crystal, symmetry, system, measured, theory, remark, result
MgSiO₃ post-perovskite, No. 63, "Lu(Mg) center, sublattice concentration 1/6", "undoped MgSiO3 (enstatite, Pbca): band gap = 8.8 eV (300 K, normal-incidence specular reflectance)", HSE, -, calculated largest spacing between adjacent energy levels near the Fermi level 6.086 eV; calculated highest occupied to lowest unoccupied eigenvalue gap 0.000 eV
monoclinic SrBaSiO₄, No. 11, "V(Sr) (q = 0) center, 28-atom supercell, elemental reference states", -, GGA-PBEsol, -, energy of formation 8.7 eV
trigonal Nb₃TiC₂As₂, No. 156, "Ag(Ti) center, sublattice concentration 1/4", -, r²SCAN, -, substitution energy 5.2 eV
KAsSeO6, P312, "neutral Se interstitial, 27-atom cell", -, revTPSS, -, calculated largest spacing between adjacent energy levels near the Fermi level 1.865 eV; calculated highest occupied to lowest unoccupied eigenvalue gap 1.865 eV
monoclinic Cr₅KSe₈, No. 12, "Seᵢ (q = 0) center, 28-atom host supercell", -, DFT-LDA, -, net spin magnetisation per cell 30 μ_B; maximum atom-resolved spin moment 3.390 μ_B
(100)-oriented orthorhombic GaNiLa₂Si₂ surface, No. 44, 6.2 Å slab, -, r²SCAN, -, surface formation energy 1.4 J m-2
(110)-oriented tetragonal AuPd₂Hf surface, No. 123, 9.7 Å slab, -, HSE12s, -, "near-Fermi-level density of states (DOS, window half-width ≈ 0.2 eV) 0.359 states/eV per atom"
cubic TlNaRb₂F₆, No. 225, "V(Tl) (q = 0) center, 40-atom host supercell", -, GGA-PBEsol, doubtful: the cell's symmetry or starting geometry may have kept it from a lower structure, net spin magnetisation per cell 3 μ_B; maximum atom-resolved spin moment 0.366 μ_B
(100)-oriented tetragonal Al₃V₅ surface, No. 119, 9.2 Å slab, -, r²SCAN, -, WF 4.5 eV
Mo2RhNi, Pmmm, "neutral Ni vacancy, 32-atom cell", -, r2SCAN+rVV10, -, "near-Fermi-level density of states (DOS, window half-width ≈ 0.4 eV) 0.734 states/eV per atom"
rhombohedral ScNaS₂, No. 166, "Se(S) center, sublattice concentration 1/14", -, HISS, -, calculated largest spacing between adjacent energy levels near the Fermi level 3.190 eV; calculated highest occupied to lowest unoccupied eigenvalue gap 3.190 eV
orthorhombic HgSr₂P₂, No. 36, "Na(Sr) center (5-fold site), doped with 5% sodium", -, HSE, -, calculated largest spacing between adjacent energy levels near the Fermi level 1.034 eV; calculated highest occupied to lowest unoccupied eigenvalue gap 0.000 eV
orthorhombic VCu₂RbS₄, No. 40, "Tl(Rb) center, sublattice concentration 1/4", undoped VCu2RbS4 (Ama2): band gap = 1.45 eV (optical measurement), DFT-LDA, -, calculated largest spacing between adjacent energy levels near the Fermi level 1.034 eV; calculated highest occupied to lowest unoccupied eigenvalue gap 1.034 eV
GaAl5As2Sb4, P3m1, "neutral Ga vacancy, 48-atom cell", -, r²SCAN, "doubtful: the moment doesn't fit the electron count, so bands are partly filled on this k-mesh", calculated highest occupied to lowest unoccupied eigenvalue gap 0.000 eV
CaY2Cu2Al7, C2/m, -, -, DFT-LDA, -, "near-Fermi-level density of states (DOS, window half-width ≈ 0.4 eV) 0.410 states/eV per atom"
(101̄0)-oriented rhombohedral BiGaTe₂ surface, No. 166, 6.3 Å slab, -, r²SCAN, -, surface formation energy 0.4 J m-2
orthorhombic Sn₂AuLa₅, No. 55, "Ge(Sn) center, sublattice concentration 1/8", -, HSE, -, "near-Fermi-level density of states (DOS, window half-width ≈ 0.4 eV) 0.678 states/eV per atom"
tetragonal Nb₈N, No. 136, "Ta(Nb) center (14-fold site), sublattice concentration 1/32", -, AM05, -, "near-Fermi-level density of states (DOS, window half-width ≈ 0.4 eV) 0.905 states/eV per atom"
Zr4InC2S, P-6m2, -, -, HISS, -, calculated energy gap 0.0 eV
hexagonal Ag₄PdSr, No. 187, "Pt(Pd) center, sublattice concentration 1/6", -, WC, -, "near-Fermi-level density of states (DOS, window half-width ≈ 0.4 eV) 0.288 states/eV per atom"
Sc8C2N3, C2/m, "P substituting for C, 1 in 4", -, r2SCAN+rVV10, -, "near-Fermi-level density of states (DOS, window half-width ≈ 0.4 eV) 0.440 states/eV per atom"
trigonal Bi₂Zn₂Ca, No. 164, -, -, r²SCAN, -, "near-Fermi-level density of states (DOS, window half-width ≈ 0.2 eV) 0.043 states/eV per atom"
hexagonal ZnZr₄N₃, No. 194, "Znᵢ (q = 0) center, 48-atom supercell, elemental reference states", -, PET-OMAD-S (machine-learned potential), -, energy of formation -0.8 eV
(001)-oriented orthorhombic RuNbP surface, No. 62, 10.7 Å slab, -, r2SCAN+D3(BJ)-ATM, -, "near-Fermi-level density of states (DOS, window half-width ≈ 0.2 eV) 0.562 states/eV per atom"
rhombohedral Al₉YCa₂, No. 166, -, -, HSE, doubtful, "near-Fermi-level density of states (DOS, window half-width ≈ 0.4 eV) 0.332 states/eV per atom"
monoclinic Cr₃N₂, No. 12, "P(N) center (site 2 of 3), sublattice concentration 1/18", -, r²SCAN, "doubtful: the cells may be in different spin or electronic states, so their differences needn't come from the stated change", substitution energy -4.5 eV
Ti3Ga2O, P4132, "Al substituting for Ga, 1 in 8", -, rev-vdW-DF2, -, "near-Fermi-level density of states (DOS, window half-width ≈ 0.4 eV) 0.501 states/eV per atom"
L12 Fe3Al, Pm-3m, -, Fe3Al (Fm-3m): bulk modulus = 147 GPa (sound velocities), SevenNet-l3i5 (machine-learned potential), -, K_0 189 GPa
(010)-oriented monoclinic NiPS surface, No. 14, 8.2 Å slab, -, HSE12s, -, "near-Fermi-level density of states (DOS, window half-width ≈ 0.2 eV) 0.174 states/eV per atom"
(001)-oriented cubic PoSe₃ surface, No. 229, 11.7 Å slab, -, WC, doubtful: it includes the strain energy of another functional's geometry, surface formation energy 0.2 J m-2
tetragonal Al₇AuSr₂, No. 99, "Auᵢ (q = 0) center, 40-atom supercell, elemental reference states", -, PET-OMAD-S (machine-learned potential), -, energy of formation 0.8 eV
rhombohedral Ca₂AsI, No. 166, "V(Ca) (q = 0) center, 28-atom host supercell", -, GGA-PBEsol, -, net spin magnetisation per cell 2 μ_B; maximum atom-resolved spin moment 0.331 μ_B